Computed values

KLi2AuO2 (space group I4mm), +1.5% uniaxial strain along [110] / PBE / ΔE vs. the undeformed cell 0.835 meV/atom / uniaxial stress (+ tensile, − compressive) 1.180 GPa
Al2ScN3 (space group P3m1), +4.5% uniaxial strain along [1-100] / PBEsol / unit-cell edge length a 3.339 Å / lattice parameter c 15.08 Å / ρ 3.300 g/cc / average nearest-neighbor distance 1.924 Å / shortest center-to-vertex distance in the N coordination polyhedron 1.885 Å / largest N–ligand distance in the first coordination shell 2.148 Å
ordered SnS1.25Se0.75 (space group Cm), +1.5% uniaxial strain along [010] / LDA / calculated energy band gap 0.55 eV; vs observed: unstrained SnS1.25Se0.75 (alloy, P-3m1): optical gap 1.71 eV (300 K, piezoreflectance)
Sn3Zn3As4 (space group P-42m) / PBE (remark: doubtful) / density of states within about 0.2 eV of the Fermi energy 0.245 states/eV per atom
Pb2Si3C3Sn2 (space group R3m), at 12 GPa / PBEsol / average volume per atom 16.5 A^3/atom
Ba2TiSnO6 (space group Pmm2) / HSE03 / calculated min. direct gap 3.337 eV
ZrWPBr (space group Pmm2) / PET-OMAD-S (machine-learned potential) / average volume per atom 23.9 A^3/atom
CaIrO3-type NaMgF3 / PBEsol (remark: without LO-TO splitting) / highest optical phonon frequency at Γ 490 1/cm
Sr2Cu3O4Cl2 (space group I4/mmm) / PBEsol / net magnetization 0.08 Bohr magnetons per atom
InAlPBi (space group R3m) / PBEsol (remark: doubtful) / density of states within about 0.2 eV of the Fermi energy 0.032 states/eV per atom
Cd2SnSiO6 (space group R3), -2.4% biaxial strain in the (10-10) plane / PBEsol / lattice parameter c 14.45 Å / ρ 6.836 g/cc / average nearest-neighbor distance 1.904 Å / shortest center-to-vertex distance in the O coordination polyhedron 1.776 Å / largest O–ligand distance in the first coordination shell 2.184 Å / out-of-plane strain normal to (10-10) 2.094 %
TiSiCSn (space group R3m) / rev-vdW-DF2 / net magnetization 0.07 Bohr magnetons per atom